{"formula": "Pb3Be3S2Se4", "sg": "Cm", "case": "+1.5% uniaxial strain along [010], other dimensions held", "xc": "GLLB-SC", "theoretical Eg^dir [eV]": 2.446}
{"formula": "tetragonal Eu2STe", "sg": "P4/mmm", "case": "+1% uniaxial strain along [100]", "xc": "hybrid DFT (HSE06)", "magnetization M [μB per atom]": 3.49}
{"formula": "tetragonal Ga3CuLa", "sg": "I4mm", "case": "+1% uniaxial strain along [110]", "xc": "DFT (PBEsol)", "remark": "doubtful", "σ_uniaxial (tensile > 0) [GPa]": 1.273}
{"formula": "orthorhombic NiPt3Fe4", "sg": "Pmmm", "xc": "DFT (PBEsol)", "D(E) averaged from about 0.2 eV below to about 0.2 eV above EF [states/eV per atom]": 0.686, "spin polarization near the Fermi level [%]": -30.14, "modulus of rigidity (Hill average) [GPa]": 105.1, "VRH-averaged elastic modulus E [GPa]": 273.0, "largest atomic spin magnetic moment [Bohr magnetons]": 2.882, "isotropic Poisson ratio (VRH)": 0.299}
{"formula": "rhombohedral Sc3S2", "sg": "R-3m", "case": "-4.5% biaxial strain in the (10-10) plane, other dimensions held", "xc": "MGGAC", "D(E) averaged from about 0.2 eV below to about 0.2 eV above EF [states/eV per atom]": 0.740}
{"formula": "tetragonal ZnFe2Co", "sg": "P4mm", "xc": "PBEsol+SOC", "theoretical energy gap [eV]": 0.00}
{"formula": "TiPdCuIn", "sg": "F-43m", "xc": "PET-OMat-S (machine-learned potential)", "modulus of rigidity (Hill average) [GPa]": 32.29, "VRH-averaged elastic modulus E [GPa]": 89.28, "single-crystal elastic constant C11 [GPa]": 139.3, "single-crystal elastic constant C12 [GPa]": 120.5, "single-crystal elastic constant C44 [GPa]": 68.89, "isotropic Poisson ratio (VRH)": 0.383}
{"formula": "rhombohedral Co4FeSi2", "sg": "R-3m", "xc": "PET-OMat-S (machine-learned potential)", "bulk modulus B0 [GPa]": 196}
{"formula": "hexagonal PbHgY", "sg": "P63mc", "xc": "HISS", "mean atomic volume [Å3/atom]": 26.3}
{"formula": "monoclinic MoV2WSe8", "sg": "Cm", "case": "-1.6% biaxial strain in the (100) plane", "xc": "r²SCAN+D3(BJ)", "mean atomic volume [Å3/atom]": 19.6}
{"formula": "tetragonal Ni2CoMo", "sg": "P4/mmm", "xc": "PBEsol+DMFT", "largest screened d-shell local moment in the paramagnetic phase [Bohr magnetons]": 0.337, "maximum instantaneous local moment of a d shell [Bohr magnetons]": 1.796, "quasiparticle mass enhancement factor m*/mb": 1.369}
{"formula": "Y3Pd2Mg", "sg": "P4/mmm", "xc": "DFT (r2SCAN)", "density ρ [g/cm3]": 5.966, "average nearest-neighbor distance ⟨dNN⟩ [Å]": 3.067, "a [Å]": 3.592, "cell parameter along the c axis [Å]": 10.87, "average Mg-site bond length (14 nearest neighbors) [Å]": 3.435}
{"formula": "orthorhombic Ga3Ba4Si", "sg": "Pmm2", "xc": "MACE-MPA-0 (machine-learned potential)", "modulus of rigidity (Hill average) [GPa]": 9.69, "VRH-averaged elastic modulus E [GPa]": 25.37, "isotropic Poisson ratio (VRH)": 0.309, "polycrystalline longitudinal sound velocity [km/s]": 2.744, "polycrystalline transverse sound velocity [km/s]": 1.442, "θD^el [K]": 146.7}
{"formula": "cubic SnAg2Mn", "sg": "Fm-3m", "xc": "DFT (r2SCAN)", "largest atomic spin magnetic moment [Bohr magnetons]": 4.180}
{"formula": "PtCo4Ni3", "sg": "Pmm2", "case": "+2% biaxial strain in the (010) plane", "xc": "HISS", "remark": "doubtful: the cells may be in different spin or electronic states, so their differences needn't come from the stated change", "D(E) averaged from about 0.2 eV below to about 0.2 eV above EF [states/eV per atom]": 0.270, "spin polarization near the Fermi level [%]": -25.96, "largest atomic spin magnetic moment [Bohr magnetons]": 2.261}
{"formula": "rhombohedral TiGaCr3Se8", "sg": "R3m", "case": "spins 120° order", "xc": "AM05", "magnetization M [μB per atom]": 0.00}
{"formula": "C6Al2Cl10N2S4", "sg": "P-1", "case": "at 1 GPa", "expt.": "C6Al2Cl10N2S4 (P-1) at ambient pressure: volume = 22.63 Å³/atom (293 K, diffraction)", "xc": "r²SCAN+D3(BJ)", "mean atomic volume [Å3/atom]": 20.5}
{"formula": "Pt2Pd2GeSi3", "sg": "Pm", "xc": "DFT (PBEsol)", "mean atomic volume [Å3/atom]": 15.0}
{"formula": "RbCrTeO6", "sg": "P312", "case": "at 15 GPa", "xc": "vdW-DF2", "largest atomic spin magnetic moment [Bohr magnetons]": 0.962, "magneto-crystalline anisotropy energy per atom (positive values indicate an easy axis) [meV per atom]": -0.007, "K_MCA (> 0 for an easy axis) [MJ/m³]": -0.087, "orbital magnetic moment of the most magnetic element [Bohr magnetons]": -0.003}
{"formula": "monoclinic PbGeAs2O8", "sg": "C2/m", "xc": "DFT (r2SCAN)", "mean atomic volume [Å3/atom]": 13.3}
{"formula": "rhombohedral Al3CoW2", "sg": "R-3m", "case": "+3% biaxial strain in the (0001) plane, other dimensions held", "xc": "LAK", "theoretical energy gap [eV]": 0.00}
{"formula": "Sr4Zn", "sg": "I4/mmm", "case": "+2.4% biaxial strain in the (100) plane, other dimensions held", "xc": "PET-OMAD-S (machine-learned potential)", "strain energy per atom [meV per atom]": 5.636, "mean biaxial stress (tension positive) [GPa]": 0.860}
{"formula": "hexagonal Ga3Co2Zr3", "sg": "P-62m", "xc": "DFT (PBEsol)", "formation enthalpy [eV per atom]": -0.57}
{"formula": "wurtzite MgTe", "sg": "P63mc", "xc": "rev-vdW-DF2", "relative total energy (P-3m1 phase taken as zero) [meV per atom]": -62.83}
{"formula": "monoclinic CdSbS2Cl", "sg": "C2/m", "xc": "DFT (PBEsol)", "polycrystalline transverse sound velocity [km/s]": 2.051, "θD^el [K]": 238.9}
{"formula": "La4Ge2SSe", "sg": "Cmmm", "xc": "DFT (r2SCAN)", "D(E) averaged from about 0.4 eV below to about 0.4 eV above EF [states/eV per atom]": 0.309, "relative energy E_rel (reference: P2/m ordering) [meV per atom]": -25.67}
{"formula": "trigonal ZnPbTe2", "sg": "P3m1", "xc": "PBEsol+D3", "theoretical Eg^dir [eV]": 1.109}
{"formula": "rhombohedral Al8As3Sb5", "sg": "R3m", "xc": "DFT (PBEsol)", "mean atomic volume [Å3/atom]": 26.9}
{"formula": "tetragonal InAlAu2Ti2", "sg": "P-4m2", "xc": "HSEsol+SOC", "single-crystal elastic constant C13 [GPa]": 108.2, "single-crystal elastic constant C33 [GPa]": 197.3, "single-crystal elastic constant C44 [GPa]": 75.05, "isotropic Poisson ratio (VRH)": 0.306, "polycrystalline longitudinal sound velocity [km/s]": 4.883, "polycrystalline transverse sound velocity [km/s]": 2.579}
{"formula": "monoclinic TiHf3S6Se2", "sg": "C2/m", "xc": "rev-vdW-DF2", "remark": "doubtful: the gap is so narrow that the bands may be crossed or inverted", "theoretical Eg^dir [eV]": 0.107}
{"formula": "orthorhombic Pb2Cd3Se5", "sg": "Imm2", "xc": "DFT (PBEsol)", "formation enthalpy [eV per atom]": -0.42}
{"formula": "triclinic C12H10Br2ZnN2O4", "sg": "P-1", "xc": "rVV10", "me* [m0]": 2.71}